Simulation summary

Formula; Space group; Theory; Result; expt.
Cu2ZnSiS4 (CZSiS); Pc; CAM-B3LYP; calculated Eg^dir 6.046 eV; Cu2ZnSiS4 (wurtz-stannite, Pmn21): smallest direct gap 3.39 eV (single crystal, E perpendicular to c, extrapolated to 0 K, piezoreflectance)
ordered Cs0.5K0.5ZnAs; P-3m1; PET-OMat-S (machine-learned potential); "elastic stiffness constant C44 12.07 GPa; Poisson's ratio (Voigt–Reuss–Hill average) 0.204; polycrystalline longitudinal elastic wave velocity vl 3.585 km s⁻¹; aggregate shear-wave velocity VS 2.186 km s⁻¹; θD from the mean sound velocity 232.2 K"; -
NbBiBa2O6; C2/m; DD-RSH-CAM; calculated energy gap 3.69 eV; NbBiBa2O6 (double perovskite, R-3): band gap 2.8 eV (film, 300 K, UV-vis-NIR absorption)
Zn3CdIr4Rh4Al4; P-43m; GGA-PBEsol; cell volume per atom 13.6 Å³ per atom; -